Simulation summary

compound  space group  system  theory  remark  result  lab value
zinc-blende aluminium antimonide(110) surface  -  15.2 Å thin film  LDA  -  electron affinity (EA) 4.55 eV  electron affinity = 3.6 eV (single crystal, (110) face, 300 K)
GeSi2N4  Cc  neutral N vacancy (site 1 of 4), 28-atom cell, from the pure elements  MACE-MPA-0 (machine-learned potential)  -  defect formation energy 3.28 eV  -
CaMg₂Sb₂(0001) surface  P3̄m1  14.9 Å thin film  HSE06@PBE  -  E_vac − E_VBM 4.19 eV  -
SnSiO4  Cmmm  -  LDA  -  cell length a 6.231 Å; unit-cell edge length b 6.385 Å; lattice parameter c 2.940 Å; density 5.984 g/cc; mean nearest-neighbour distance 1.827 Å; avg. distance from Si to its 6 NNs 1.819 Å  -
In2AlSb3  P3m1  -  PET-OMAD-S (machine-learned potential)  -  cell volume per atom 32.6 Å3/atom  -
GeSb₂Se₄  R3m  -  rev-vdW-DF2  doubtful  theoretical minimum direct band gap 0.409 eV  -
niobium tetratelluride (NbTe₄)  P4/mcc  -  SevenNet-0 (machine-learned potential)  -  cell volume per atom 30.7 Å3/atom  volume = 27.67 Å³/atom (diffraction)
Ga₂AlPSb₂(112̄0) surface  P3m1  6.3 Å thin film  PET-OMAD-S (machine-learned potential)  -  surface energy σ 0.57 J/m²  -
rh-indium sesquioxide(0001) surface  -  14.5 Å thin film  HSE06@PBE  -  E_vac − E_VBM 7.54 eV  In2O3 (Ia-3): ionisation energy = 8.15 eV
zinc-blende ZnS(110) surface  F4̄3m  7.7 Å thin film  r2SCAN  -  theoretical band gap 3.01 eV  bulk ZnS (zinc blende, F-43m): band gap = 3.68 eV (direct, bulk)
indium(II) selenide (InSe)  -  2D slab  PBEsol  -  electron affinity (EA) 4.09 eV  -
SrMg₂N₂(112̄0) surface  P3̄m1  7.3 Å thin film  r2SCAN  doubtful: it includes the strain energy of another functional's geometry  surface energy σ 1.45 J/m²  -